DFT results

According to DFT-r2SCAN, Yb3Al5O12 (ytterbium aluminium garnet) (#230) (remark: the magnetic order is undecided) has a maximum local moment m_max of 0.92 Bohr magnetons, a saturation magnetisation μ_0M_s of 0.00 T and an energetic preference for ferromagnetism over the lowest-lying alternative ordering of 0.0 meV per magnetic atom.
At the DFT-r2SCAN level, GdCu3Al2 (Cmmm) shows a maximum local moment m_max of 7.11 Bohr magnetons, a saturation magnetisation μ_0M_s of 0.00 T, a magnitude of the spin polarization at the Fermi level of 0.00 % and an energetic preference for ferromagnetism over the lowest-lying alternative ordering of -14 meV per magnetic atom.
At the DFT-r2SCAN level, YCr2Si2C (#123) shows a maximum local moment m_max of 1.35 Bohr magnetons, a saturation magnetisation μ_0M_s of 0.00 T, a magnitude of the spin polarization at the Fermi level of 0.00 % and an energetic preference for ferromagnetism over the lowest-lying alternative ordering of -18 meV per magnetic atom.
According to DFT-r2SCAN, Sc2VAl3 (#166) has a maximum local moment m_max of 2.13 Bohr magnetons, a saturation magnetisation μ_0M_s of 0.00 T, a magnitude of the spin polarization at the Fermi level of 0.00 % and an energetic preference for ferromagnetism over the lowest-lying alternative ordering of -164 meV per magnetic atom.
At the DFT-r2SCAN level, ThCo2Sn2 (#129) shows a maximum local moment m_max of 1.35 Bohr magnetons, a saturation magnetisation μ_0M_s of 0.00 T and a magnitude of the spin polarization at the Fermi level of 0.00 %.
At the DFT-HSE06 level, Ni2V4O9 (#165) shows a maximum local moment m_max of 1.67 Bohr magnetons and a saturation magnetisation μ_0M_s of 0.00 T.
According to DFT-r2SCAN, Pd7Cu (#225) (remark: the magnetic order is undecided) has a maximum local moment m_max of 0.27 Bohr magnetons, a saturation magnetisation μ_0M_s of 0.18 T, a magnitude of the spin polarization at the Fermi level of 25 % and an energetic preference for ferromagnetism over the lowest-lying alternative ordering of 4 meV per magnetic atom.
According to r²SCAN+U, Ca2CrWO6 (#2) has a maximum local moment m_max of 2.38 Bohr magnetons, a saturation magnetisation μ_0M_s of 0.00 T and an energetic preference for ferromagnetism over the lowest-lying alternative ordering of -22 meV per magnetic atom.
At the r²SCAN+rVV10 level, MgV8O20 (#6) (remark: the magnetic order is undecided) shows a maximum local moment m_max of 0.40 Bohr magnetons, a saturation magnetisation μ_0M_s of 0.07 T, a magnitude of the spin polarization at the Fermi level of 100 % and an energetic preference for ferromagnetism over the lowest-lying alternative ordering of 0.0 meV per magnetic atom.
At the DFT-r2SCAN level, CaFe4Al8 (I4/mmm) shows a maximum local moment m_max of 2.13 Bohr magnetons, a saturation magnetisation μ_0M_s of 0.48 T, a magnitude of the spin polarization at the Fermi level of 35 % and an energetic preference for ferromagnetism over the lowest-lying alternative ordering of 26 meV per magnetic atom. As measured, it has an ordered moment of 0.714 μB (for Fe, 4 K, neutron powder diffraction).
At the HSEsol level, Ba16Zr3Ti12RuO48 (#1) (remark: the magnetic order is undecided) shows a maximum local moment m_max of 1.08 Bohr magnetons and a saturation magnetisation μ_0M_s of 0.02 T.
At the DFT-r2SCAN level, Pr3NiSn2 (Pnma) (remark: 4f moments left out; the magnetic order is undecided) shows a maximum local moment m_max of 0.11 Bohr magnetons, a saturation magnetisation μ_0M_s of 0.07 T and a magnitude of the spin polarization at the Fermi level of 44 %.